With revPBE+D3, we obtain for cubic elpasolite Cs₂KMnF₆ a length of lattice vector a of 9.245 angstrom. In the lab, it shows a = 9.067 Å (single crystal, single-crystal X-ray diffraction).
With revPBE, we obtain for BGO (Bi₄Ge₃O₁₂) a length of lattice vector a of 10.853 angstrom. As measured, it has a = 10.527 Å (eulytite type).
Calculations on melilite-type Sr₂CdGe₂OS₆ with revTPSS yield a length of lattice vector a of 9.687 angstrom and a unit cell dimension c of 6.229 angstrom. In experiments on it, a = 9.573 Å (tetragonal).
Calculations on iridarsenite (IrAs₂) with BEEF-vdW yield a length of lattice vector a of 6.163 angstrom, a b-axis length of 6.177 angstrom, a unit cell dimension c of 6.269 angstrom and a unit cell parameter beta of 112.95 deg. In experiments on it, a = 6.055, b = 6.072, c = 6.159 Å (powder, on the paper's own axes).
With DFT-HSE06, we obtain for gamma′-Ni3Al (Pm-3m) a length of lattice vector a of 3.542 angstrom. When it is measured, a = 3.57 Å (L1_2 (γ'), 298 K, stoichiometric).
Calculations on La3Te4 (I-43d) with DFT-r2SCAN yield a length of lattice vector a of 9.717 angstrom. When it is measured, a = 9.628 Å (diffraction).
With DFT-PBEsol, we obtain for roquesite (CuInS₂) a length of lattice vector a of 5.483 angstrom and a unit cell dimension c of 11.046 angstrom. Measurements on it find a = 5.528, c = 11.08 Å (chalcopyrite, 298 K).
Calculations on PrLuSe₃ (Cmcm) with DFT-r2SCAN yield a length of lattice vector a of 4.036 angstrom, a b-axis length of 13.111 angstrom and a unit cell dimension c of 9.964 angstrom. Experimentally, it has a = 4.005, b = 12.996, c = 9.865 Å (single crystal, 193 K, single-crystal X-ray diffraction, on the paper's own axes).
Calculations on Ni₂B (I4/mcm) with r²SCANh yield a length of lattice vector a of 4.896 angstrom and a unit cell dimension c of 4.227 angstrom. Measurements on it find a = 4.991, c = 4.247 Å (XRD).
With PBE0, we obtain for CsSCN (Pnma) a length of lattice vector a of 8.197 angstrom, a b-axis length of 6.490 angstrom and a unit cell dimension c of 8.420 angstrom. In the lab, it shows a = 7.978, b = 6.332, c = 8.332 Å (diffraction, on the paper's own axes).
Calculations on half-Heusler LaPdBi with revTPSS yield a length of lattice vector a of 6.868 angstrom. As measured, it has a = 6.82 Å.
Calculations on RbPb2Cl5 (P21/c) with vdW-DF-cx yield a length of lattice vector a of 8.973 angstrom, a b-axis length of 7.919 angstrom, a unit cell dimension c of 12.454 angstrom and a unit cell parameter beta of 90.15 deg.